First-principles data

* monoclinic W2GaNaO8 (#13): HSE06 hybrid DFT volume 12 Å³ per atom
* tetragonal Ni2Pr3B2N3 (#139): r2SCAN meta-GGA formation energy -1.1 eV per atom
* orthorhombic SmPrS3 (#62): r2SCAN+rVV10 bulk modulus 84 GPa
* antiperovskite Sr3SbN (#221): strained cells' stresses (r2SCAN+rVV10) longitudinal modulus, as AMSET was given it 109 GPa
* cubic Zn3Ni12Hf (#229): r2SCAN meta-GGA largest atomic moment 0.42 μB, magnetisation 0.27 T, size of the spin polarisation at Fermi level 54 %, lead of parallel spins over the best other order 24 meV per magnetic atom
* NiAs-type beryllium selenide: r2SCAN+rVV10 shear modulus 24 GPa, Young's modulus 67 GPa
* orthorhombic CaAlO4B (#66), spin-restricted: r2SCAN meta-GGA volume 13 Å³ per atom [observed: CaAlO4B (Ccc2): volume = 12.89 Å³/atom (diffraction)]
* Y5Ge2O12 (C2/m): r2SCAN meta-GGA largest atomic moment 0.13 μB, magnetisation 0.05 T, size of the spin polarisation at Fermi level 99 %, lead of parallel spins over the best other order 6 meV per magnetic atom
* AgAlCl4 (I-4): r2SCAN meta-GGA shear modulus 3 GPa, Young's modulus 8 GPa
* hexagonal CuBaSb (#194): r2SCAN meta-GGA theoretical band gap 0.0 eV
* rhombohedral BaCa2As2O8 (#166): HSE06 hybrid DFT theoretical least direct gap 5.93 eV, density 4.67 g/cm³, energy above competing phases 69 meV/atom
* monoclinic magnesium pyrovanadate (#15): HSE06 hybrid DFT static dielectric constant 7 [observed: Mg2V2O7 (P-1): static permittivity = 10.5 (polycrystal, microwave dielectric measurement)]
* orthorhombic Pt2YSi (#62): r2SCAN meta-GGA formation energy -1.2 eV per atom
* In3AlAs4 (P-43m): HSE06 hybrid DFT theoretical least direct gap 1.04 eV
* tetragonal MgAg2O4 (#141): HSE06 hybrid DFT lattice thermal conductivity along a at 300 K by the Boltzmann equation in HSE06 35.74 W/(m K), lattice thermal conductivity along b at 300 K by the Boltzmann equation in HSE06 35.74 W/(m K), lattice thermal conductivity along c at 300 K by the Boltzmann equation in HSE06 4.90 W/(m K), free path beyond which half of the heat is carried at 300 K by the Boltzmann equation in HSE06 68.2 nm, mean lattice thermal conductivity with one isotope of each element at 300 K by the Boltzmann equation in HSE06 25.93 W/(m K), share of the heat-carrying phonons' scattering that is by four-phonon collisions at 300 K by the Boltzmann equation in HSE06 7.6 %
* orthorhombic IrCo2 (#63): r2SCAN meta-GGA shear modulus 107 GPa, Young's modulus 277 GPa